First-principles data

rhombohedral tantalum disulphide (R-3m, no. 166), Pt atom occupying a Ta lattice site (Pt_Ta), 12.5% Pt-doped by HSE06 → DOS within ~0.4 eV of EF 0.388 states/eV per atom
Ba7PbSi4O16 (Pm) by r2SCAN → calculated density 5.777 g/cc, mean nearest-neighbor separation 1.918 Å, length of lattice vector a 7.496 Å, cell length b 5.783 Å, lattice constant c 10.19 Å, conventional unit cell angle β 90.23 degrees
trigonal MgCdZnSe3 (magnesium cadmium zinc selenide) (P3m1, no. 156), I atom occupying a Se lattice site (I_Se) (next to 1 Cd and 3 Mg), sublattice concentration 1/12 by PET-OMat-S (machine-learned potential) → substitution energy E_sub 1.18 eV
tetragonal Nb5S4 (niobium sulfide) (I4/m, no. 87), (101) surface plane, 9.3 Å slab by PBEsol → DOS within ~0.2 eV of EF 0.669 states/eV per atom
tungstyl chloride, atomically thin sheet by PBEsol → E_vac − E_CBM 5.91 eV
tetragonal Nb5Te4 (niobium telluride) (I4/m, no. 87) by PBEsol → DOS within ~0.4 eV of EF 0.620 states/eV per atom
tetragonal BaScP (barium scandium phosphide) (P4/nmm, no. 129) by PBEsol → computed energy band gap 0.00 eV
rhombohedral Mg-Hf-Pt compound Mg2Hf2Pt3 (R-3m, no. 166), Ta atom occupying a Hf lattice site (Ta_Hf), sublattice concentration 1/8 by HISS → DOS within ~0.4 eV of EF 0.339 states/eV per atom
tetragonal Ti-Ta-Ni compound Ti2TaNi (110) (P4/mmm, no. 123), 8.4 Å slab by WC → computed energy band gap 0.00 eV
monoclinic ordered PbS0.2Te0.8 (C2/m, no. 12) by PBEsol → computed Eg^dir 0.553 eV
monoclinic La-Fe-Sn compound La3Fe2Sn7 (P2/m, no. 10), Ca atom occupying a La lattice site (Ca_La) (next to 4 Fe and 10 Sn), sublattice concentration 1/6 by HSE06 → DOS within ~0.4 eV of EF 0.408 states/eV per atom, spin polarisation near the Fermi level -30.99 %, total spin magnetic moment of the cell 9.591 Bohr magnetons, largest atomic spin magnetic moment 2.731 Bohr magnetons
monoclinic trilithium tantalate (C2/m, no. 12) by PBEsol → computed largest eigenvalue gap in the neighborhood of the Fermi level 2.637 eV, computed highest occupied to lowest unoccupied eigenvalue gap 2.637 eV [experiment: Li3TaO4 (alloy, Fm-3m): band gap 4.65 eV]